Calculated properties

When indium-site palladium in indium monoantimonide-I (substitution level 1/16) is calculated with r2SCAN, the lattice parameter a is 6.514 Å, the average bond length at the dopant site (4 nearest neighbors) is 2.596 Å and the atomic volume change ΔΩ/Ω0 is -1.975 %.
We ran PBEsol on nickel-site gold in intermetallic CoNi2Cu3Al6 (Cmmm) (substitution level 1/4) and found that its energy of substitution is 1.00 eV.
We ran HSE06 on intermetallic Ru2CoAl3(11-20) surface (P-3m1) (10.4-Å-thick slab) and found that its calculated band gap Eg is 0.00 eV.
When intermetallic YbPdPb(10-10) surface (P-62m) (6.8-Å-thick slab) is calculated with BEEF-vdW (remark: doubtful: it includes the strain energy of another functional's geometry), the surface energy per unit area is 0.82 J/m².
We ran MACE-MPA-0 (machine-learned potential) on a neutral Co vacancy in MnCoGe (P31m) (27-atom cell, from the pure elements) and found that its formation energy E_f is 0.84 eV.
When a neutral F interstitial in Ba4P2S (I41/amd) (28-atom cell, from the pure elements) is calculated with SevenNet-0 (machine-learned potential), the formation energy E_f is -4.48 eV.
We ran PBEsol on hafnium-site erbium in cubic trihafnium tetranitride (I-43d) (substitution level 1/12) and found that its calculated largest Eg near the Fermi energy is 0.743 eV and its calculated electronic gap between occupied and empty levels is 0.000 eV. When undoped Hf3N4 (I-43d) is measured, the band gap is 1.8 eV (at an unstated temperature, by x-ray absorption and emission).
We ran HSE06 on the (101) surface of Ca3W2N6 (I4/mmm) (3.8 Å film) and found that its electron affinity (EA) is 2.04 eV.
We ran r2SCAN on intermetallic Au2GaSn2(010) surface (Cmc2_1) (19.4-Å-thick slab) and found that its work function is 4.32 eV.
We ran r2SCAN on a neutral rubidium-on-strontium antisite defect in Rb2SrCaAs2 (rubidium strontium calcium arsenide) (P-4m2) (24-atom simulation cell, with respect to the elemental phases) and found that its formation energy E_f is 2.87 eV.
We ran BEEF-vdW on I substituting for Te (site 3 of 6) in a sheet of SnSb3Te6 (1 in 12) (remark: doubtful) and found that its DOS near EF (about ±0.4 eV) is 0.352 states/eV per atom.
When intermetallic Mo2Al (P-3m1) is calculated with PBEsol, the bulk elastic modulus is 218 GPa.
We ran r2SCAN on ZnCd2S2Te(11-20) surface (P3m1) (6.2-Å-thick slab) and found that its ionisation energy is 5.77 eV.
We ran r²SCAN+D3(BJ) on a two-dimensional structure of Mo5Se9Te (Cm) (2 monolayers) (remark: doubtful) and found that its electron affinity (EA) is 4.29 eV.
We ran r²SCAN+SOC on In4SbTe3(100) surface (I4/mmm) (9.2-Å-thick slab) (remark: doubtful: it includes the strain energy of another functional's geometry) and found that its surface energy per unit area is 0.27 J/m².
When a two-dimensional structure of MoNbS3Se (Cm) (2 monolayers) is calculated with LDA, the DOS near EF (about ±0.2 eV) is 0.438 states/eV per atom and the max. atomic spin moment ms is 0.001 μB.
When a neutral vacancy on the niobium sublattice in KBa3Nb4O12 (potassium barium niobium oxide) (P4/mmm) (40-atom simulation cell, with respect to the elemental phases) is calculated with r²SCAN+SOC (remark: doubtful), the formation energy E_f is 3.51 eV.
We ran MACE-MPA-0 (machine-learned potential) on the (11-20) surface plane of tungsten dinitride (WN2) (P6_422) (9.7-Å-thick slab) and found that its surface energy per unit area is 2.14 J/m².
When TiSn2Pt2Se10 (titanium tin platinum selenide) (C2/m) is calculated with HSE06+D3(BJ) (remark: doubtful: it includes the strain energy of another functional's geometry), the E_f is -0.58 eV/atom.
We ran MACE-MPA-0 (machine-learned potential) on VIn3O6 (vanadium indium oxide) (R3) and found that its mean atomic volume is 12.5 Å³ per atom.
When Te substituting for Sb in CsSnSb (P63mc) (1 in 8) is calculated with r2SCAN (remark: doubtful: the moment doesn't fit the electron count, so bands are partly filled on this k-mesh), the total magnetization of the cell is 0.667 μB and the max. atomic spin moment ms is 0.081 μB.
We ran v2-sregTM on intermetallic CaRhPtGa2 (P4/nmm) (remark: doubtful) and found that its DOS near EF (about ±0.2 eV) is 0.356 states/eV per atom.
When Ge substituting for Ga in La2Ag3GaAl4 (P-4m2) (1 in 4) is calculated with r2SCAN, the energy of substitution is 0.07 eV.
When CsGeBiBr6(11-20) surface (P312) (3.6-Å-thick slab) is calculated with PET-MAD-S 1.6 (machine-learned potential), the surface energy per unit area is 0.15 J/m².